[PBEsol] NiAs-type AuSn: volume = 22.5 Å³/atom; vs measured: volume 22.35 Å³/atom (diffraction)
[PBEsol] Sc2BiAlO6 [P-6m2]: volume = 12.8 Å³/atom
[PBE] HfTa2Mn2Ga6 [Pmmn]: volume = 15.7 Å³/atom
[PBEsol] antiperovskite Ca3PbO [Pm-3m]: volume = 22.1 Å³/atom; vs measured: volume 22.77 Å³/atom (diffraction)
[GFN1-xTB (tight binding)] Ga3PAs2 [P3m1], P3m1 order with 33% unlike pairs: volume = 23.5 Å³/atom
[PBEsol] ZrCo6Ge3Si3 [P-6m2], biaxially strained by +0.8% in the (0001) plane: volume = 12.4 Å³/atom
[PET-OMAD-S (machine-learned potential)] Ta2WMo2 [Fmmm], uniaxially strained by +1.6% along [001]: volume = 16.3 Å³/atom
[SCAN] Pb3GeSn2 [Imm2]: volume = 35.8 Å³/atom
[PBE] AuGaSe2 [P3m1]: volume = 26.8 Å³/atom
[rev-vdW-DF2] CoAl4 [C2/m], at 10 GPa: volume = 13.3 Å³/atom
[r2SCAN] Pb2BiNbO6 [P4/mmm], P = 2 GPa: volume = 15.0 Å³/atom
[SevenNet-l3i5+D3(BJ) (machine-learned potential)] NaBiSe2 [R-3m]: volume = 25.9 Å³/atom